Computed values

At the optPBE-vdW level, triclinic LuMoO₄Cl in P-1, No. 2 shows an average volume per atom of 17.2 Å3/atom.
According to r²SCAN+rVV10+SOC, orthorhombic Ca₂La₂IrRu₃Sn₄ in Fmm2, No. 42 has a mean density of states in a window of roughly ±0.4 eV centred on EF of 0.557 states/eV per atom and an excess enthalpy over a mechanical mixture of P4mm CaLaRu₂Sn₂ and P4mm CaLaIr₂Sn₂ of -4.889 meV/atom.
At the DFT-r2SCAN level, tetragonal V₄GaGe in P4/mmm, No. 123 shows a mean density of states in a window of roughly ±0.2 eV centred on EF of 0.708 states/eV per atom, a directionally averaged bare plasma frequency of 3.111 eV, an in-plane Drude plasma frequency of 3.490 eV, a Drude ħω_p (c-axis component) of 2.162 eV, a direction-averaged ρλ of 15.79 10⁻¹⁶ Ω m² and a (ρλ)_ab of 12.55 10⁻¹⁶ Ω m².
At the r²SCAN+rVV10 level, tetragonal Li₂MgSnSe₄ in I-4, No. 82 shows an average volume per atom of 25.4 Å3/atom.
According to DFT-HSE06, rhombohedral YWN₃ in R3c, No. 161 (uniaxially strained by -3% along [11-20]) has a theoretical minimum direct energy gap of 2.464 eV.
According to r²SCAN+rVV10, SnTe in Pnma has a lattice parameter a of 12.24 Å, a b-axis lattice constant of 4.420 Å, a length of lattice vector c of 4.772 Å, a density ρ of 6.338 g/cm³, a mean nearest-neighbor separation of 2.947 Å and a shortest Sn nearest-neighbour distance of 2.947 Å. In the lab, SnTe (Fm-3m) shows a density of 6.44 g/cm³.
At the DFT-PBEsol level, trigonal ZnSiN₂ in P3m1, No. 156 (uniaxially strained by +0.75% along [11-20]) shows a lowest zone-center optical phonon frequency (negative if imaginary) of 162.1 1/cm.
At the PET-OMat-S (machine-learned potential) level, orthorhombic MgCd₃S₂Se₂ in Fmm2, No. 42 shows a compression modulus of 49 GPa.
According to TASK, tetragonal SrSiN₂ in I-42d, No. 122 (at the lattice parameters of SrGeN₂) has a theoretical minimum direct energy gap of 4.346 eV. Experimentally, unstrained SrSiN2 (P21/c) has a band gap of 4.2 eV (powder, diffuse reflectance).
According to DFT-HSE06, tetragonal Ba₂In₂O₅ in P4/mmm, No. 123 has a theoretical minimum direct energy gap of 2.372 eV. In the lab, Ba2In2O5 (Ima2) shows an optical gap of 2.94 eV (at an unstated temperature, by diffuse reflectance spectroscopy, on a polycrystal).
According to PET-MAD-S 1.6 (machine-learned potential), rhombohedral CdSnSSe in R-3m, No. 166 has a GH of 24.13 GPa, an aggregate Young's modulus Y (VRH) of 63.95 GPa, a c11 of 90.82 GPa, a c12 of 46.24 GPa, a c13 of 46.25 GPa and a c33 of 88.44 GPa.
According to DFT-PBEsol, monoclinic Ca₂MnN₂ in C2/m, No. 12 has a lowest zone-center optical phonon frequency (negative if imaginary) of 146.8 1/cm.